Relaxed structures from a DFT study of Ta on Sc's site in Sc2O3 (Ia-3)

They can include metastable forms and reference structures, such as a clean host or a free molecule. Learned potentials proposed many of the starting structures, and made any amorphous part.

A periodic cell (O48Sc31Ta, charge -3, atomic moments summing to 0.8 μB), relaxed in r2SCAN with forces of up to 0.21 eV/Å left:
80
Lattice="0 0 -9.8336 0 9.8336 0 9.8336 0 0" pbc="T T T"
Sc 4.901 0.037 -9.816
Sc 4.902 4.918 -9.829
Sc 9.796 4.939 -9.821
Sc 7.393 7.023 -9.783
Sc 2.495 7.753 -9.735
O 3.576 1.378 -9.023
O 1.335 6.218 -8.974
O 6.281 3.618 -8.895
O 8.49 8.544 -8.897
O 8.865 1.418 -8.59
O 0.918 3.543 -8.57
O 1.322 9.103 -8.553
O 3.604 4.002 -8.452
O 8.489 5.798 -8.453
O 5.816 6.304 -8.536
O 4.061 8.571 -8.471
O 6.216 0.953 -8.438
Sc 4.858 2.404 -7.745
Sc 0.222 7.515 -7.62
Sc 2.075 4.947 -7.394
Sc 6.996 4.911 -7.367
Sc 7.727 9.818 -7.382
Sc 9.8 2.48 -7.06
Ta 2.608 9.462 -7.062
Sc 4.846 7.352 -6.998
O 1.273 1.063 -6.481
O 3.949 1.245 -6.252
O 8.493 3.959 -6.295
O 3.605 5.736 -6.259
O 6.226 8.887 -6.317
O 5.811 3.463 -6.193
O 0.774 6.147 -6.23
O 8.824 8.403 -6.213
O 8.445 1.265 -5.897
O 1.385 3.614 -5.863
O 6.295 6.178 -5.837
O 3.731 8.447 -5.58
Sc 2.311 7.092 -5.116
Sc 0.195 9.696 -5.072
Sc 2.463 2.064 -4.961
Sc 4.993 0.009 -4.908
Sc 7.373 2.767 -4.938
Sc 4.885 4.919 -4.891
Sc 9.825 4.859 -4.897
Sc 7.386 7.707 -4.917
O 3.505 3.603 -3.972
O 8.421 6.169 -3.958
O 6.355 1.279 -3.942
O 1.415 8.487 -3.844
O 0.972 1.365 -3.679
O 8.863 3.476 -3.632
O 1.268 5.83 -3.552
O 4.015 6.275 -3.58
O 5.902 8.432 -3.6
O 3.671 0.938 -3.503
O 6.204 3.952 -3.514
O 8.574 8.854 -3.53
Sc 4.915 2.455 -2.799
Sc 0.008 7.365 -2.787
Sc 2.802 4.949 -2.488
Sc 7.706 4.905 -2.457
Sc 2.128 9.813 -2.46
Sc 7.066 9.802 -2.461
Sc 0.02 2.445 -2.153
Sc 4.912 7.374 -2.103
O 8.551 0.959 -1.428
O 1.269 3.988 -1.427
O 6.204 5.849 -1.375
O 3.643 8.891 -1.368
O 5.881 1.404 -1.298
O 3.976 3.55 -1.306
O 8.863 6.309 -1.283
O 0.942 8.423 -1.258
O 1.389 1.306 -0.99
O 8.427 3.622 -0.964
O 3.525 6.223 -0.902
O 6.332 8.546 -0.92
Sc 9.82 0.011 -0.049
Sc 7.364 2.121 -0.012
Sc 2.448 2.822 -0.015

A periodic cell (O48Sc31Ta, charge -1, atomic moments summing to 0.7 μB), relaxed in r2SCAN with forces of up to 0.25 eV/Å left:
80
Lattice="0 0 -9.8336 0 9.8336 0 9.8336 0 0" pbc="T T T"
Sc 4.886 0.017 -9.805
Sc 4.902 4.911 -9.828
Sc 9.815 4.943 -9.819
Sc 7.401 7.022 -9.796
O 3.49 1.28 -8.921
O 6.272 3.608 -8.888
O 1.402 6.239 -8.899
O 8.486 8.547 -8.893
O 8.871 1.404 -8.574
O 0.918 3.537 -8.558
O 1.325 9.058 -8.572
O 5.839 6.306 -8.534
O 3.943 8.453 -8.46
O 6.19 0.932 -8.434
O 3.61 3.962 -8.444
O 8.523 5.818 -8.442
Sc 4.857 2.405 -7.724
Sc 0.175 7.494 -7.639
Sc 2.08 4.897 -7.382
Sc 7.022 4.895 -7.381
Sc 7.722 9.821 -7.383
Ta 2.63 9.516 -7.158
Sc 9.799 2.471 -7.049
Sc 4.939 7.335 -6.994
O 1.297 1.026 -6.399
O 8.509 3.95 -6.3
O 3.604 5.842 -6.324
O 6.224 8.883 -6.308
O 3.913 1.24 -6.231
O 5.805 3.466 -6.195
O 0.825 6.162 -6.223
O 8.834 8.41 -6.209
O 8.45 1.266 -5.885
O 1.38 3.606 -5.848
O 6.305 6.175 -5.849
O 3.677 8.527 -5.701
Sc 2.332 7.093 -5.082
Sc 0.126 9.722 -5.037
Sc 4.99 0.02 -4.887
Sc 2.463 2.117 -4.916
Sc 7.369 2.777 -4.927
Sc 4.89 4.924 -4.904
Sc 9.814 4.875 -4.897
Sc 7.388 7.71 -4.905
O 3.515 3.62 -3.979
O 8.423 6.181 -3.961
O 6.343 1.288 -3.934
O 1.417 8.529 -3.892
O 0.968 1.385 -3.676
O 8.859 3.492 -3.625
O 1.275 5.855 -3.557
O 3.994 6.298 -3.624
O 5.884 8.44 -3.609
O 3.657 0.954 -3.514
O 6.193 3.973 -3.523
O 8.562 8.87 -3.532
Sc 4.922 2.466 -2.784
Sc 9.831 7.366 -2.804
Sc 2.119 0.007 -2.465
Sc 2.794 4.945 -2.489
Sc 7.706 4.91 -2.45
Sc 7.048 9.805 -2.445
Sc 0.006 2.465 -2.139
Sc 4.92 7.365 -2.116
O 8.533 0.966 -1.421
O 1.277 3.992 -1.41
O 6.2 5.849 -1.373
O 3.632 8.891 -1.377
O 5.842 1.384 -1.272
O 3.967 3.536 -1.291
O 8.883 6.313 -1.284
O 0.931 8.434 -1.283
O 1.373 1.303 -0.987
O 8.434 3.631 -0.939
O 3.52 6.213 -0.938
O 6.311 8.541 -0.909
Sc 9.794 0.021 -0.057
Sc 7.359 2.12 -0.004
Sc 2.44 2.792 -0.002
Sc 2.458 7.731 -0.03

A periodic cell (O48Sc31Ta, charge -1, atomic moments summing to 2.2 μB), relaxed in r2SCAN with forces of up to 0.16 eV/Å left:
80
Lattice="0 0 -9.8336 0 9.8336 0 9.8336 0 0" pbc="T T T"
Sc 2.443 2.777 -9.82
Sc 4.903 4.909 -9.822
Sc 9.822 4.928 -9.828
Sc 7.381 7.017 -9.812
Sc 4.885 9.823 -9.801
O 6.285 3.614 -8.886
O 1.4 6.224 -8.896
O 8.456 8.546 -8.905
O 3.436 1.226 -8.844
O 8.865 1.409 -8.575
O 0.925 3.533 -8.558
O 5.858 6.297 -8.538
O 3.978 8.375 -8.546
O 1.289 8.994 -8.54
O 6.184 0.928 -8.44
O 3.615 3.953 -8.438
O 8.549 5.855 -8.427
Sc 4.876 2.413 -7.716
Sc 0.077 7.428 -7.703
Sc 2.09 4.904 -7.376
Sc 7.021 4.906 -7.373
Sc 7.727 9.83 -7.384
Ta 2.745 9.627 -7.24
Sc 9.814 2.467 -7.045
Sc 4.928 7.368 -7.005
O 1.274 1.013 -6.388
O 8.523 3.969 -6.302
O 3.614 5.849 -6.326
O 6.228 8.893 -6.308
O 3.957 1.336 -6.196
O 5.827 3.492 -6.203
O 0.877 6.231 -6.207
O 8.866 8.419 -6.215
O 8.439 1.274 -5.874
O 1.39 3.626 -5.852
O 6.311 6.186 -5.848
O 3.634 8.529 -5.698
Sc 2.411 7.036 -4.98
Sc 0.071 9.772 -4.993
Sc 4.97 0.015 -4.895
Sc 2.453 2.099 -4.926
Sc 7.373 2.792 -4.924
Sc 4.9 4.915 -4.917
Sc 9.822 4.895 -4.913
Sc 7.38 7.717 -4.914
O 3.517 3.621 -3.976
O 8.429 6.191 -3.97
O 6.34 1.292 -3.938
O 1.4 8.529 -3.942
O 0.942 1.38 -3.658
O 8.874 3.508 -3.627
O 3.974 6.297 -3.631
O 5.878 8.432 -3.611
O 3.647 0.949 -3.512
O 6.195 3.976 -3.526
O 1.279 5.847 -3.53
O 8.556 8.887 -3.54
Sc 4.914 2.457 -2.794
Sc 9.827 7.37 -2.814
Sc 2.11 0 -2.475
Sc 2.797 4.915 -2.469
Sc 7.713 4.913 -2.456
Sc 7.033 9.814 -2.447
Sc 0 2.457 -2.128
Sc 4.913 7.366 -2.112
O 8.53 0.96 -1.416
O 1.28 3.976 -1.394
O 6.196 5.844 -1.382
O 3.626 8.888 -1.395
O 5.834 1.374 -1.274
O 3.968 3.514 -1.278
O 8.885 6.309 -1.286
O 0.924 8.44 -1.305
O 1.38 1.291 -0.974
O 8.431 3.632 -0.94
O 3.514 6.198 -0.945
O 6.302 8.536 -0.919
Sc 9.804 0.014 -0.039
Sc 7.354 2.115 -0.005
Sc 2.448 7.729 -0.026

A periodic cell (O48Sc31Ta, charge +1, atomic moments summing to 0.8 μB), relaxed in r2SCAN with forces of up to 0.19 eV/Å left:
80
Lattice="0 0 -9.8336 0 9.8336 0 9.8336 0 0" pbc="T T T"
O 6.305 3.627 -8.893
O 1.387 6.214 -8.894
O 8.462 8.547 -8.901
O 3.423 1.239 -8.828
O 8.886 1.397 -8.555
O 0.929 3.533 -8.555
O 5.848 6.316 -8.553
O 6.19 0.936 -8.451
O 3.948 8.427 -8.549
O 3.627 3.951 -8.446
O 8.539 5.862 -8.441
O 1.336 8.926 -8.41
Sc 4.932 2.463 -7.718
Sc 9.825 7.361 -7.724
Sc 2.11 4.913 -7.381
Sc 7.025 4.915 -7.38
Ta 2.846 9.829 -7.377
Sc 7.725 9.83 -7.382
Sc 9.827 2.466 -7.039
Sc 4.931 7.364 -7.042
O 1.338 0.909 -6.356
O 8.539 3.968 -6.32
O 3.626 5.877 -6.318
O 6.191 8.89 -6.31
O 3.952 1.399 -6.211
O 5.847 3.516 -6.211
O 0.928 6.295 -6.209
O 8.886 8.431 -6.207
O 8.461 1.282 -5.864
O 1.387 3.616 -5.867
O 6.306 6.201 -5.867
O 3.422 8.588 -5.931
Sc 4.942 0.015 -4.914
Sc 2.449 2.122 -4.9
Sc 7.378 2.803 -4.924
Sc 4.913 4.918 -4.923
Sc 9.823 4.908 -4.921
Sc 2.428 7.003 -4.915
Sc 7.373 7.714 -4.923
Sc 9.823 9.815 -4.914
O 6.308 1.28 -3.99
O 3.52 3.63 -3.981
O 8.437 6.202 -3.981
O 1.395 8.537 -3.98
O 0.935 1.387 -3.644
O 8.886 3.518 -3.637
O 3.97 6.311 -3.639
O 5.844 8.447 -3.637
O 3.631 0.936 -3.536
O 6.2 3.972 -3.534
O 1.282 5.852 -3.531
O 8.544 8.896 -3.535
Sc 4.913 2.461 -2.812
Sc 9.826 7.37 -2.808
Sc 2.8 4.913 -2.466
Sc 7.717 4.915 -2.464
Sc 2.11 9.832 -2.465
Sc 7.026 9.832 -2.464
Sc 9.826 2.46 -2.122
Sc 4.911 7.368 -2.118
O 8.544 0.935 -1.396
O 1.282 3.977 -1.396
O 6.199 5.856 -1.395
O 3.63 8.892 -1.393
O 5.842 1.381 -1.289
O 3.969 3.516 -1.29
O 8.888 6.31 -1.292
O 0.935 8.444 -1.286
O 1.393 1.29 -0.95
O 8.436 3.626 -0.948
O 3.518 6.198 -0.949
O 6.304 8.548 -0.937
Sc 9.821 0.012 -0.015
Sc 7.374 2.114 -0.005
Sc 2.429 2.823 -0.016
Sc 4.914 4.912 -0.005
Sc 9.822 4.919 -0.007
Sc 7.379 7.025 -0.005
Sc 2.448 7.708 -0.03
Sc 4.939 9.813 -0.015

A periodic cell (O48Sc31Ta, charge -1, atomic moments summing to 0.8 μB), relaxed in r2SCAN with forces of up to 0.17 eV/Å left:
80
Lattice="0 0 -9.8336 0 9.8336 0 9.8336 0 0" pbc="T T T"
Sc 4.924 0.04 -9.818
Sc 7.426 7.044 -9.814
O 3.574 1.347 -9.004
O 6.307 3.633 -8.906
O 1.426 6.252 -8.914
O 8.508 8.566 -8.906
O 8.907 1.42 -8.583
O 0.949 3.552 -8.569
O 5.87 6.331 -8.551
O 1.348 9.059 -8.556
O 3.635 3.996 -8.457
O 3.961 8.476 -8.471
O 6.229 0.95 -8.442
O 8.558 5.849 -8.448
Sc 4.886 2.426 -7.754
Sc 0.168 7.479 -7.661
Sc 7.754 0.005 -7.39
Sc 2.107 4.918 -7.394
Sc 7.048 4.916 -7.393
Ta 2.646 9.522 -7.154
Sc 9.831 2.485 -7.056
Sc 4.967 7.356 -7.008
O 1.321 1.028 -6.408
O 3.936 1.261 -6.256
O 8.538 3.969 -6.317
O 3.629 5.863 -6.337
O 6.253 8.9 -6.324
O 5.833 3.488 -6.21
O 0.847 6.177 -6.237
O 8.866 8.422 -6.22
O 8.477 1.283 -5.893
O 1.412 3.618 -5.864
O 6.335 6.194 -5.864
O 3.708 8.534 -5.706
Sc 2.356 7.108 -5.09
Sc 0.145 9.74 -5.035
Sc 5.017 0.041 -4.911
Sc 2.494 2.132 -4.93
Sc 7.397 2.799 -4.942
Sc 0.012 4.891 -4.909
Sc 4.914 4.941 -4.923
Sc 7.416 7.726 -4.917
O 6.372 1.307 -3.955
O 3.541 3.638 -4
O 8.452 6.197 -3.973
O 1.445 8.545 -3.894
O 0.998 1.403 -3.685
O 8.89 3.508 -3.638
O 1.3 5.87 -3.568
O 4.021 6.315 -3.636
O 5.912 8.457 -3.626
O 3.685 0.97 -3.53
O 6.222 3.994 -3.538
O 8.593 8.886 -3.541
Sc 4.952 2.485 -2.804
Sc 0.029 7.382 -2.812
Sc 2.15 0.024 -2.471
Sc 7.736 4.927 -2.463
Sc 2.828 4.966 -2.506
Sc 7.074 9.826 -2.462
Sc 0.034 2.479 -2.149
Sc 4.948 7.384 -2.131
O 8.565 0.977 -1.429
O 1.302 4.013 -1.431
O 6.231 5.868 -1.389
O 3.664 8.909 -1.386
O 5.882 1.406 -1.292
O 4.001 3.567 -1.317
O 8.913 6.329 -1.294
O 0.963 8.45 -1.285
O 1.401 1.321 -0.992
O 8.462 3.647 -0.95
O 3.546 6.234 -0.952
O 6.346 8.558 -0.931
Sc 9.827 0.038 -0.064
Sc 7.388 2.135 -0.015
Sc 2.478 2.827 -0.028
Sc 4.929 4.934 -0.009
Sc 0.013 4.955 -0.001
Sc 2.488 7.746 -0.039

A periodic cell (O96Sc63Ta, charge +2), relaxed in r2SCAN:
160
Lattice="-9.8336 -9.8336 0 -9.8336 0 -9.8336 0 -9.8336 -9.8336" pbc="T T T"
O -11.188 -11.121 -18.726
O -13.811 -13.359 -18.379
O -16.04 -15.724 -18.278
Sc -12.642 -14.744 -17.205
Sc -11.937 -9.832 -17.209
Sc -14.755 -12.29 -16.861
Sc -9.857 -7.346 -16.873
O -8.474 -8.968 -16.213
O -15.728 -18.334 -16.091
O -16.04 -13.82 -16.147
O -13.455 -10.776 -16.147
O -13.829 -16.165 -16.036
O -10.765 -11.229 -16.037
O -18.281 -16.074 -15.7
O -13.358 -13.471 -15.688
O -11.186 -8.544 -15.691
Sc -17.212 -12.642 -14.754
Sc -12.299 -11.951 -14.753
Sc -14.704 -19.66 -14.704
Sc -12.282 -16.858 -14.749
Sc -14.752 -14.743 -14.747
Sc -9.856 -9.858 -14.728
Sc -7.376 -7.707 -14.714
Sc -9.832 -4.916 -14.747
O -13.359 -18.386 -13.818
O -16.148 -16.046 -13.814
O -11.226 -13.463 -13.81
O -8.428 -11.125 -13.823
O -13.349 -8.545 -13.816
O -10.773 -16.147 -13.462
O -15.691 -13.361 -13.462
O -13.804 -11.229 -13.461
O -8.888 -8.439 -13.493
O -10.771 -6.311 -13.466
O -13.464 -15.695 -13.358
O -18.38 -13.817 -13.357
O -8.542 -13.816 -13.359
O -11.113 -10.771 -13.36
O -6.198 -8.896 -13.375
Sc -14.743 -17.202 -12.63
Sc -9.833 -12.3 -12.636
Sc -16.863 -14.75 -12.292
Sc -11.945 -14.75 -12.292
Sc -12.636 -9.826 -12.308
Sc -7.72 -9.839 -12.284
Sc -2.802 -9.84 -12.277
Sc -11.94 -4.916 -12.292
Sc -14.743 -12.299 -11.954
Sc -9.833 -17.2 -11.948
Sc -4.919 -12.294 -11.932
Sc -9.833 -7.371 -11.946
O -11.113 -18.728 -11.224
O -8.541 -15.685 -11.225
O -13.464 -13.806 -11.228
O -16.031 -10.771 -11.21
O -6.201 -10.769 -11.229
O -11.124 -8.89 -11.234
O -8.546 -5.852 -11.226
O -10.773 -13.352 -11.122
O -18.722 -11.228 -11.091
O -8.893 -11.225 -11.129
O -13.821 -8.443 -11.12
O -3.969 -8.438 -11.124
O -5.856 -6.306 -11.123
O -10.771 -3.521 -11.118
O -11.225 -16.036 -10.774
O -16.148 -13.454 -10.77
O -6.307 -13.465 -10.771
O -13.36 -11.114 -10.767
O -3.515 -11.121 -10.769
O -8.439 -8.543 -10.786
O -11.222 -6.204 -10.772
Sc -9.856 -19.642 -9.856
Sc -7.407 -16.83 -9.855
Sc -17.21 -11.96 -9.87
Sc -14.704 -9.84 -9.88
Sc -9.842 -14.739 -9.834
Sc -12.282 -12.641 -9.836
Sc -7.376 -11.94 -9.83
Sc -9.833 -9.834 -9.836
Sc -4.917 -9.83 -9.827
Sc -12.277 -7.721 -9.839
Sc -2.465 -7.715 -9.832
Sc -7.378 -7.024 -9.832
Sc -9.832 -4.917 -9.837
Sc -4.918 -4.924 -9.838
Sc -12.291 -2.807 -9.834
O -8.439 -13.464 -8.894
O -11.234 -11.117 -8.895
O -6.31 -8.541 -8.896
O -13.353 -6.206 -8.891
O -3.525 -6.195 -8.897
O -8.448 -3.593 -8.885
O -16.231 -8.614 -8.799
O -8.902 -16.139 -8.552
O -13.83 -13.335 -8.55
O -15.728 -11.166 -8.494
O -5.856 -11.225 -8.546
O -10.783 -8.44 -8.545
O -0.932 -8.437 -8.547
O -8.896 -6.3 -8.544
O -11.131 -13.807 -8.445
O -8.549 -10.772 -8.443
O -13.49 -8.893 -8.446
O -3.622 -8.89 -8.437
O -6.206 -5.845 -8.437
O -11.121 -3.975 -8.429
O -8.474 -0.867 -8.372
Sc -9.834 -12.289 -7.725
Sc -4.921 -7.375 -7.723
Sc -14.714 -7.335 -7.729
Sc -9.858 -2.487 -7.711
Sc -7.726 -14.748 -7.377
Ta -16.839 -9.833 -7.376
Sc -11.947 -9.832 -7.376
Sc -7.027 -9.833 -7.375
Sc -7.726 -4.919 -7.375
Sc -2.808 -4.922 -7.38
Sc -9.833 -7.377 -7.026
Sc -4.88 -2.498 -7.022
O -13.489 -10.773 -6.305
O -8.549 -8.895 -6.308
O -11.13 -5.857 -6.308
O -1.287 -5.856 -6.324
O -6.207 -3.942 -6.306
O -8.897 -13.368 -6.207
O -10.783 -11.225 -6.205
O -5.855 -8.44 -6.204
O -3.976 -6.306 -6.206
O -8.902 -3.529 -6.2
O -6.398 -1.219 -5.953
O -6.311 -11.124 -5.855
O -11.233 -8.548 -5.856
O -8.438 -6.203 -5.857
O -3.519 -3.627 -5.861
Sc -12.277 -11.944 -4.913
Sc -9.833 -9.832 -4.915
Sc -4.917 -9.836 -4.924
Sc -7.376 -7.726 -4.92
Sc -2.457 -7.025 -4.916
Sc -9.842 -4.928 -4.917
Sc -4.914 -4.921 -4.913
Sc -7.407 -2.837 -4.897
O -8.44 -11.124 -3.965
O -6.307 -6.201 -3.979
O -1.389 -3.629 -3.979
O -8.893 -8.442 -3.623
O -5.861 -3.509 -3.634
O -3.988 -1.391 -3.631
O -11.124 -10.776 -3.516
O -6.202 -8.897 -3.522
O -3.627 -5.853 -3.527
Sc -9.833 -12.295 -2.805
Sc -4.918 -7.372 -2.819
Sc -7.72 -9.829 -2.467
Sc -7.016 -4.916 -2.458
O -3.627 -3.981 -1.391
O -5.859 -6.323 -1.283
O -8.427 -8.543 -0.928
Sc -4.914 -4.911 -0.004

A periodic cell (O96Sc63Ta), relaxed in r2SCAN:
160
Lattice="-9.8336 -9.8336 0 -9.8336 0 -9.8336 0 -9.8336 -9.8336" pbc="T T T"
O -11.183 -11.105 -18.729
O -13.809 -13.361 -18.383
O -16.042 -15.704 -18.279
Sc -12.628 -14.751 -17.227
Sc -11.941 -9.833 -17.218
Sc -14.744 -12.296 -16.865
Sc -9.848 -7.352 -16.882
O -16.039 -13.814 -16.152
O -13.468 -10.773 -16.152
O -8.485 -8.868 -16.236
O -15.746 -18.398 -16.072
O -13.848 -16.182 -16.038
O -10.819 -11.239 -16.045
O -18.27 -16.045 -15.697
O -13.355 -13.476 -15.696
O -11.184 -8.551 -15.706
Sc -12.288 -16.856 -14.762
Sc -19.66 -14.755 -14.754
Sc -14.744 -14.747 -14.762
Sc -17.202 -12.645 -14.761
Sc -12.29 -11.951 -14.754
Sc -9.764 -9.922 -14.82
Sc -14.743 -9.838 -14.758
Sc -7.36 -7.703 -14.73
O -13.322 -18.367 -13.789
O -16.141 -16.037 -13.814
O -11.233 -13.47 -13.806
O -8.413 -11.121 -13.758
O -13.345 -8.55 -13.815
O -10.791 -16.159 -13.461
O -15.684 -13.354 -13.465
O -13.806 -11.227 -13.46
O -8.867 -8.44 -13.505
O -10.767 -6.314 -13.471
O -13.464 -15.68 -13.363
O -18.371 -13.817 -13.366
O -8.552 -13.806 -13.385
O -11.102 -10.778 -13.376
O -6.172 -8.878 -13.359
Sc -14.734 -17.195 -12.63
Sc -9.824 -12.295 -12.64
Sc -16.855 -14.745 -12.294
Sc -11.944 -14.745 -12.295
Sc -12.626 -9.84 -12.303
Sc -7.706 -9.83 -12.291
Sc -2.794 -9.842 -12.274
Sc -11.938 -4.919 -12.289
Sc -9.825 -17.19 -11.957
Sc -4.914 -12.304 -11.953
Sc -9.823 -7.376 -11.959
Sc -14.739 -12.287 -11.943
O -11.127 -18.698 -11.251
O -8.544 -15.672 -11.241
O -13.462 -13.808 -11.225
O -16.035 -10.768 -11.21
O -6.191 -10.768 -11.231
O -11.117 -8.892 -11.237
O -8.54 -5.848 -11.231
O -10.773 -13.345 -11.122
O -18.729 -11.228 -11.146
O -8.888 -11.224 -11.113
O -13.819 -8.447 -11.119
O -3.976 -8.437 -11.118
O -5.848 -6.298 -11.123
O -10.763 -3.519 -11.127
O -11.225 -16.026 -10.773
O -6.306 -13.46 -10.78
O -16.139 -13.45 -10.778
O -13.367 -11.116 -10.759
O -3.507 -11.12 -10.763
O -8.436 -8.538 -10.787
O -11.219 -6.204 -10.774
Sc -17.224 -11.936 -9.886
Sc -7.379 -16.87 -9.844
Sc -9.826 -14.743 -9.846
Sc -12.284 -12.635 -9.839
Sc -7.366 -11.939 -9.841
Sc -14.766 -9.8 -9.83
Sc -9.824 -9.831 -9.843
Sc -4.909 -9.837 -9.834
Sc -12.287 -7.724 -9.839
Sc -2.461 -7.709 -9.84
Sc -7.377 -7.018 -9.84
Sc -9.841 -4.891 -9.814
Sc -4.921 -4.911 -9.832
Sc -12.259 -2.805 -9.808
O -8.433 -13.458 -8.901
O -11.218 -11.12 -8.902
O -16.199 -8.58 -8.881
O -6.311 -8.543 -8.903
O -13.368 -6.221 -8.897
O -3.525 -6.192 -8.902
O -8.42 -3.586 -8.893
O -8.9 -16.134 -8.558
O -10.772 -8.439 -8.553
O -0.943 -8.423 -8.565
O -8.895 -6.304 -8.551
O -8.483 -0.78 -8.571
O -13.817 -13.337 -8.545
O -5.849 -11.228 -8.549
O -11.124 -13.808 -8.444
O -15.768 -11.202 -8.43
O -8.538 -10.769 -8.446
O -13.474 -8.905 -8.44
O -3.627 -8.885 -8.441
O -6.204 -5.854 -8.447
O -11.112 -3.973 -8.432
Sc -9.823 -12.291 -7.735
Sc -14.779 -7.399 -7.736
Sc -4.918 -7.373 -7.729
Sc -9.683 -2.344 -7.661
Sc -7.724 -14.75 -7.388
Sc -11.927 -9.835 -7.384
Sc -7.017 -9.836 -7.383
Sc -7.739 -4.927 -7.38
Sc -2.802 -4.927 -7.378
Ta -7.115 -0.232 -7.203
Sc -9.831 -7.381 -7.028
Sc -4.854 -2.501 -6.993
O -13.424 -10.777 -6.305
O -8.54 -8.907 -6.321
O -11.136 -5.882 -6.316
O -1.284 -5.853 -6.321
O -6.213 -3.959 -6.332
O -8.893 -13.362 -6.212
O -10.754 -11.23 -6.21
O -5.847 -8.444 -6.211
O -3.972 -6.312 -6.21
O -8.976 -3.645 -6.224
O -6.306 -11.124 -5.859
O -11.225 -8.554 -5.86
O -8.437 -6.236 -5.859
O -3.506 -3.638 -5.851
O -6.187 -1.272 -5.783
Sc -7.479 -2.759 -5.046
Sc -12.261 -11.942 -4.913
Sc -14.663 -9.808 -4.878
Sc -9.824 -9.832 -4.923
Sc -7.369 -7.733 -4.928
Sc -2.447 -7.04 -4.923
Sc -9.841 -4.944 -4.91
Sc -4.934 -4.908 -4.906
O -8.431 -11.125 -3.987
O -6.308 -6.208 -3.987
O -1.383 -3.634 -3.983
O -8.89 -8.438 -3.645
O -5.851 -3.51 -3.646
O -3.949 -1.391 -3.624
O -11.108 -10.774 -3.522
O -6.196 -8.9 -3.527
O -3.623 -5.858 -3.53
Sc -9.826 -12.3 -2.821
Sc -4.914 -7.37 -2.814
Sc -7.722 -9.824 -2.476
Sc -7.025 -4.89 -2.489
O -3.618 -3.981 -1.391
O -5.855 -6.311 -1.298
O -8.444 -8.53 -0.982
Sc -9.86 -9.806 -0.053
Sc -4.914 -4.919 -0.009
